r2SCAN meta-GGA gives InScCu2O2Te2 (P4mm) (under an applied pressure of 10 GPa) (remark: without LO-TO splitting) a highest zone-center phonon of 553 cm⁻¹.

PBEsol+D3(BJ) gives Ca2MgO3 (calcium magnesium oxide) (P-3m1) (remark: without LO-TO splitting) a highest zone-center phonon of 576 cm⁻¹.

HSE06 hybrid DFT predicts that NaRa2O6Cl (Fm-3m) (remark: without LO-TO splitting) has a highest zone-center phonon of 670 cm⁻¹.

HISS gives CaAgZnSi2 (I-4m2) (remark: without LO-TO splitting) a highest zone-center phonon of 474 cm⁻¹.

r2SCAN meta-GGA gives AuPdSb (gold palladium antimonide) (F-43m) (remark: without LO-TO splitting) a highest zone-center phonon of 152 cm⁻¹.

DFT (PBEsol) gives CdZn5S4Se2 (P3m1) (strained +4.5% in shear between [0001] and [11-20]) (remark: without LO-TO splitting) a highest zone-center phonon of 337 cm⁻¹.

r2SCAN+D3(BJ) gives K3RbBeP2 (potassium rubidium beryllium phosphide) (R3m) (remark: without LO-TO splitting) a highest zone-center phonon of 880 cm⁻¹.

MACE-MPA-0+D3(BJ) (machine-learned potential) gives Ba2GaSbO6 (Fm-3m) (remark: without LO-TO splitting) a highest zone-center phonon of 692 cm⁻¹.

DFT (PBEsol) gives GaAlBP3 (Imm2) (on the lattice of GaAlBAs3) (remark: without LO-TO splitting) a highest zone-center phonon of 577 cm⁻¹.

PET-OMAD-S (machine-learned potential) predicts that Ba2AuO2F (R-3m) (remark: without LO-TO splitting) has a highest zone-center phonon of 580 cm⁻¹.

HSE06 hybrid DFT predicts that MgLiCuSnS4 (I-4) (+1% (001) biaxial strain) (remark: without LO-TO splitting) has a highest zone-center phonon of 371 cm⁻¹.

DFT (PBEsol) gives TiMnRhGe (titanium manganese rhodium germanide) (F-43m) (+1.6% (001) biaxial strain) (remark: without LO-TO splitting) a highest zone-center phonon of 266 cm⁻¹.

HISS gives ZnAl2O4 (zinc aluminum oxide) (Cmcm) (remark: without LO-TO splitting) a highest zone-center phonon of 803 cm⁻¹. Experimentally, ZnAl2O4 (Fd-3m) has a highest zone-centre phonon of 758 cm⁻¹ (single crystal, Raman).

r2SCAN meta-GGA predicts that LiY2Ag intermetallic (P4/mmm) (remark: without LO-TO splitting) has a highest zone-center phonon of 333 cm⁻¹.

r2SCAN+rVV10 predicts that MoO2I2 (C2/c) (under an applied pressure of 6 GPa) (remark: without LO-TO splitting) has a highest zone-center phonon of 875 cm⁻¹.

PET-OMAD-S+D3(BJ) (machine-learned potential) gives InGa2Al3As6 (indium gallium aluminum arsenide) (P3m1) (+3% (0001) biaxial strain) (remark: without LO-TO splitting) a highest zone-center phonon of 362 cm⁻¹.